Fe3Ni5 [Cmmm]; DFT (r2SCAN); incompressibility 205 GPa
Ca4LaSe5 [I4/mmm]; DFT-PBEsol; incompressibility 57 GPa
Fe2NiAs [I4/mmm]; DFT-PBEsol; incompressibility 152 GPa
MnFePt2Ni7 [Cm]; MACE-MPA-0 (machine-learned potential); incompressibility 198 GPa
Sr2Ca2SiGe [Imma]; SevenNet-l3i5 (machine-learned potential); incompressibility 32 GPa
NaCl-type magnesium selenide; DFT (r2SCAN); incompressibility 66 GPa; vs experiment: bulk modulus = 62.8 GPa (powder, energy-dispersive X-ray diffraction under pressure)
Zn6Se5Te [P31m]; DFT-PBEsol; incompressibility 63 GPa
MgW4Ir5 [P4/mmm]; DFT-PBEsol; incompressibility 286 GPa
Ba2RuAlO6 [Fm-3m]; DFT-PBEsol (remark: not the ground state); incompressibility 172 GPa
CoPtNi3Al3 [P4mm]; DFT-PBEsol; incompressibility 198 GPa
vanadium disulfide [R3m]; r²SCAN+D3(BJ); incompressibility 50 GPa
MoWCo4Ni2 [Cmmm]; SevenNet-0 (machine-learned potential); incompressibility 240 GPa
CsKLi2Cd2O4 [Cm]; SevenNet-l3i5 (machine-learned potential); incompressibility 42 GPa
Ca4Pd4AsP3 [Fmm2]; PET-OMat-S (machine-learned potential); incompressibility 72 GPa
YScZnIn [P42/mmc]; DFT-PBEsol; incompressibility 71 GPa
InBiTe [Pnma]; MACE-MPA-0+D3(BJ) (machine-learned potential) (remark: doubtful: it relaxed to a cell whose proportions differ from the given one's by over 8%); incompressibility 23 GPa
La3Pt4Ge2 [C2/m]; MACE-MPA-0 (machine-learned potential); incompressibility 80 GPa
Cd3HgS3Se [Cm]; DFT-PBEsol; incompressibility 58 GPa
Y2PdGe2 [P4/mbm]; DFT-PBEsol; incompressibility 101 GPa
Al2B3P4As [R3m]; MACE-MPA-0 (machine-learned potential); incompressibility 102 GPa
CdZn3Se2Te2 [R3m]; PET-OMat-S (machine-learned potential); incompressibility 44 GPa
LiScI4 [C2/m]; PET-MAD-S 1.6+D3(BJ) (machine-learned potential); incompressibility 15 GPa
CrPd4Au4 [I4/mmm]; MACE-MPA-0 (machine-learned potential) (remark: not the ground state); incompressibility 137 GPa
BiSb3Se6 [P21/m]; DFT-PBEsol; incompressibility 34 GPa
Ca2YAgSe4 [P2/m]; DFT-PBEsol; incompressibility 60 GPa
YZrCu2Ga2 [P-6m2]; DFT-PBEsol; incompressibility 105 GPa
MgHgS2 [Pmn21]; DFT-PBEsol; incompressibility 58 GPa
Ti2NbSn [Cmcm]; DFT-PBEsol; incompressibility 139 GPa
Sc3Cd2InO8 [Cm]; MACE-MPA-0+D3(BJ) (machine-learned potential); incompressibility 137 GPa
Ga2SiTe [I-42d]; DFT-PBEsol; incompressibility 57 GPa
InBP2 [R3m]; DFT-PBEsol; incompressibility 85 GPa
MnFe2Ni [I4/mmm]; PET-OMat-S (machine-learned potential); incompressibility 159 GPa